Simulation summary

Task: estimate the PET-OMAD-S (machine-learned potential) result for Al₄Ni₃ [C2/m] (+0.5% uniaxial strain along [001]).
Answer: volume per atom 14.1 Å^3/atom

Q: What does r2SCAN meta-GGA give for SrPdGa3 [Cmcm] (+1% uniaxial strain along [100])?
A: The a-axis lattice constant is 6.493 Å, the lattice parameter b is 10.40 Å, the lattice parameter c is 5.991 Å, the theoretical density is 6.622 g cm⁻³, the mean nearest-neighbour distance is 2.672 Å and the minimum first-shell coordination distance d_min of Pd is 2.518 Å.

Q: What does GGA-PBE give for a two-dimensional (2D) nanosheet of tungsten disulfide (+0.5% biaxial strain in its plane)?
A: The computed smallest direct gap is 1.749 eV.

Q: What does PET-OMat-S (machine-learned potential) give for WNi [Pmm2] (-0.5% biaxial strain in the (001) plane)?
A: The volume per atom is 13.4 Å^3/atom.

Q: What does DFT-LDA give for PdNi [R-3m] (+2% biaxial strain in the (0001) plane)?
A: The density of electronic states g(E) within roughly 0.2 eV on either side of the Fermi level is 1.622 states/eV per atom, the mean carrier speed at the Fermi energy is 2.864 10⁵ m/s, the spin polarisation in the vicinity of the Fermi level is -71.39 %, the largest on-site spin moment is 0.765 Bohr magnetons, the strain energy per atom is 11.37 meV per atom and the average in-plane stress (tensile positive) is 7.261 GPa.

Q: What does HSE03 give for Sn₂SeTe₃ [P3m1]?
A: The computed bandgap energy is 0.00 eV.

Task: estimate the GFN1-xTB (tight binding) result for Ge₃Si [R3m] (+1.2% shear strain between [0001] and [11-20]).
Answer: strain energy per atom 0.353 meV per atom and shear component of the stress tensor 0.399 GPa

Task: estimate the GGA-PBE result for ZnMgSi₂O₆ [Cm] (remark: doubtful: it includes the strain energy of another functional's geometry).
Answer: E_f -2.23 eV atom⁻¹

Q: What does HSE06@PBE give for a two-dimensional (2D) nanosheet of MoSSe (+1.6% uniaxial strain in its plane, at right angles to a shortest lattice vector) (remark: doubtful)?
A: The conduction band minimum below the vacuum level is 3.95 eV.

Task: estimate the PET-OMAD-S (machine-learned potential) result for Al₄Bi₂O₉ [Pbam] (-1% biaxial strain in the (001) plane).
Answer: strain energy per atom 1.677 meV per atom and average in-plane stress (tensile positive) -2.204 GPa

Q: What does SCAN give for a two-dimensional (2D) nanosheet of Pt₂TiS₂Se₄ (-1% uniaxial strain along a shortest lattice vector)?
A: The hole effective mass (harmonic mean over directions) is 0.326 m_0.

In the lab, Ni (Fm-3m) shows a volume of 10.94 Å³/atom (293 K, diffraction).
Task: estimate the SCAN result for nickel.
Answer: volume per atom 10.4 Å^3/atom

Task: estimate the GGA-PBE result for AlGa₄As₅ [Cm].
Answer: effective mass of electrons 0.03 m_0

Task: estimate the PBE+D3(BJ) result for Sn₂S₃Se [P2₁/m].
Answer: volume per atom 23.2 Å^3/atom

Task: estimate the PBE+D3(BJ) result for AuSbPBr [P3m1].
Answer: density of electronic states g(E) within roughly 0.2 eV on either side of the Fermi level 0.381 states/eV per atom

Q: What does SCAN give for Ga₃InP₄ [P4̄m2]?
A: The volume per atom is 21.5 Å^3/atom.